Simulation summary

Q: What does EAM (force field) give for PtAlCu2 (I-4m2, tetragonal)?
A: The C44 is 60.89 GPa, the Poisson's ratio (Hill) is 0.370, the polycrystalline P-wave velocity is 3.999 km s⁻¹, the aggregate shear-wave velocity VS is 1.816 km s⁻¹ and the θD^el is 258.3 K.

Task: estimate the PET-OMat-S (machine-learned potential) result for TiSi2C3 (P3m1, trigonal).
Answer: C44 39.78 GPa, Poisson's ratio (Hill) 0.300, polycrystalline P-wave velocity 9.349 km s⁻¹, aggregate shear-wave velocity VS 4.995 km s⁻¹ and θD^el 737.2 K

Task: estimate the PBEsol result for alpha-GeTe (R3m) (-2% biaxial strain in the (0001) plane).
Answer: C44 49.96 GPa, strain energy per atom 6.968 meV per atom, half-trace of the in-plane stress tensor (compression negative) -2.170 GPa, Poisson's ratio (Hill) 0.194, polycrystalline P-wave velocity 3.835 km s⁻¹ and aggregate shear-wave velocity VS 2.363 km s⁻¹
In experiments on unstrained GeTe (R3m), the Poisson's ratio is 0.27 (resonant ultrasound spectroscopy at room temperature) and the transverse speed of sound is 1.8 km/s (polycrystal, resonant ultrasound spectroscopy). In experiments on unstrained GeTe (rhombohedral, R3m), the longitudinal speed of sound is 3.384 km/s (ceramic, 300 K, ultrasonic flaw detector).

Q: What does PET-MAD-S 1.6 (machine-learned potential) give for TiHfCAs (P3m1, trigonal)?
A: The C44 is 77.12 GPa, the Poisson's ratio (Hill) is 0.264, the polycrystalline P-wave velocity is 5.363 km s⁻¹, the aggregate shear-wave velocity VS is 3.039 km s⁻¹ and the θD^el is 411.9 K.

Task: estimate the MACE-MPA-0 (machine-learned potential) result for ScInN2 (P-4m2).
Answer: C44 48.39 GPa, Poisson's ratio (Hill) 0.343, polycrystalline P-wave velocity 5.869 km s⁻¹, aggregate shear-wave velocity VS 2.872 km s⁻¹ and θD^el 386.1 K

Q: What does PET-OMAD-S (machine-learned potential) give for tetra-auricupride (AuCu) (at 9 GPa)?
A: The C44 is 86.36 GPa, the Poisson's ratio (Hill) is 0.383, the polycrystalline P-wave velocity is 4.122 km s⁻¹, the aggregate shear-wave velocity VS is 1.795 km s⁻¹ and the θD^el is 253.6 K.

Q: What does PET-OMAD-S (machine-learned potential) give for CdZrO3 (R-3, rhombohedral)?
A: The C44 is 35.55 GPa, the Poisson's ratio (Hill) is 0.361, the polycrystalline P-wave velocity is 5.666 km s⁻¹, the aggregate shear-wave velocity VS is 2.643 km s⁻¹ and the θD^el is 375.5 K.

Task: estimate the Stillinger-Weber (force field) result for HgZnSeTe (R3m, rhombohedral).
Answer: C44 20.05 GPa, Poisson's ratio (Hill) 0.345, polycrystalline P-wave velocity 3.381 km s⁻¹, aggregate shear-wave velocity VS 1.643 km s⁻¹ and θD^el 181.7 K

Q: What does PET-OMAD-S (machine-learned potential) give for WSiC2 (P-4m2, tetragonal)?
A: The C44 is 0.64 GPa and the Poisson's ratio (Hill) is 0.451.

Q: What does PBEsol give for rhombohedral Bi (R-3m)?
A: The C44 is 10.80 GPa, the Poisson's ratio (Hill) is 0.334, the polycrystalline P-wave velocity is 2.409 km s⁻¹, the aggregate shear-wave velocity VS is 1.203 km s⁻¹ and the θD^el is 123.5 K.
When it is measured, the C44 is 11.3 GPa (single crystal, 293 K, ultrasonic), the Poisson's ratio is 0.33 (isotropic), the longitudinal speed of sound is 2.18 km/s (bulk (plate) velocity), the transverse speed of sound is 1.1 km/s (polycrystal, 293 K) and the Debye temperature is 120 K (rhombohedral, calorimetric).

Q: What does PET-MAD-S 1.6 (machine-learned potential) give for NbTiN2 (P4/nmm, tetragonal)?
A: The C44 is 82.67 GPa, the Poisson's ratio (Hill) is 0.307, the polycrystalline P-wave velocity is 8.023 km s⁻¹, the aggregate shear-wave velocity VS is 4.232 km s⁻¹ and the θD^el is 649.9 K.

Task: estimate the PBEsol result for B1 NbC.
Answer: C44 170.7 GPa, Poisson's ratio (Hill) 0.228, polycrystalline P-wave velocity 8.753 km s⁻¹, aggregate shear-wave velocity VS 5.195 km s⁻¹ and θD^el 770.1 K
Measurements on it find a C44 of 150 GPa (rock salt, single crystal), a Poisson's ratio of 0.21 (fcc) and a Debye temperature of 740 K (NaCl type, from elastic constants).